Comparing methods with experiment: volume

KHg(OCN)3 (Pnma): calculated: r²SCAN+rVV10 15.58 Å³/atom; HSE06 17.55 Å³/atom; r2SCAN 16.34 Å³/atom | lab: 16.33 Å³/atom (diffraction)
Cu3(TeO3)2Br2 (C2/m): calculated: r²SCAN+U+rVV10 17.32 Å³/atom; r²SCAN+rVV10 17.28 Å³/atom | lab: 17.61 Å³/atom (diffraction)
C4H6BCrF5N2 (C2/c): calculated: r²SCAN+rVV10 10.72 Å³/atom | lab: 12.16 Å³/atom (300 K, diffraction)
C10H7F2MnO2 (P-1): calculated: r²SCAN+rVV10 10.2 Å³/atom | lab: 10.77 Å³/atom (113 K, diffraction)